Calculated properties

| Crystal | Space group | Case | Functional | Result | measured |
|---|---|---|---|---|---|
| rhombohedral Hg3Sn2Se4Te | R3m | - | HSE03 | calculated band gap Eg 0.0 eV | - |
| HfCoNiSi3 | R3m | - | PET-OMat-S (machine-learned potential) | volume per atom 15 Å3/atom | - |
| SnSiO4 | Cmmm | +3% biaxial strain in the (010) plane, other dimensions held | GGA-PBEsol | strain energy 37.13 meV per atom; average in-plane stress (tensile positive) 18.81 GPa | - |
| wurtzite CdTe | - | -0.5% uniaxial strain along [0001] | CHGNet 0.3.0 (machine-learned potential) | minimum optical phonon frequency ω_min at the Γ point (imaginary modes negative) 16.77 cm^-1 | - |
| orthorhombic La2NiPdMn2Ge4 | C222 | - | HISS | magnetization M 0.9 μB per atom | - |
| cubic Rb2SCl6 | Fm-3m | - | r²SCAN | low-frequency dielectric constant 8 | - |
| tetragonal LaMo2Si2C | P4/mmm | - | r²SCAN | minimum optical phonon frequency ω_min at the Γ point (imaginary modes negative) 125.6 cm^-1 | - |
| Pt4AuCuSn2 | Amm2 | - | GGA-PBEsol | electrical resistivity at 300 K 19 uOhm cm | - |
| tetragonal MgAg2TiSe4 | I-4 | - | evGW0@r2SCAN | calculated band gap Eg 2.6 eV | - |
| tetragonal Ti3Rh5 | P4/mmm | - | BEEF-vdW | formation energy from the elements -0.6 eV atom⁻¹ | - |
| monoclinic ordered Sn0.2Si0.4Ge0.4 | Cm | - | HSEsol | electron effective mass m* 0.24 m_0 | - |
| rhombohedral ordered Ga0.8Al0.2P0.2As0.8 | R3m | - | DFT-LDA | electron effective mass m* 0.04 m_0 | - |
| Ba2LaNbO6 | I4/m | - | MACE-MPA-0 (machine-learned potential) | volume per atom 17 Å3/atom | Ba2LaNbO6 (C2/m): volume = 16.10 Å³/atom (diffraction) |
| MgZnO2 | P-4m2 | - | GGA-PBEsol | formation energy from the elements -2.1 eV atom⁻¹ | - |
| Li3Sb | Fm-3m | - | GGA-PBEsol | volume per atom 17 Å3/atom | volume = 17.64 Å³/atom (diffraction) |
| orthorhombic AgCuHfSe3 | Cmcm | - | optB88-vdW | volume per atom 21 Å3/atom | - |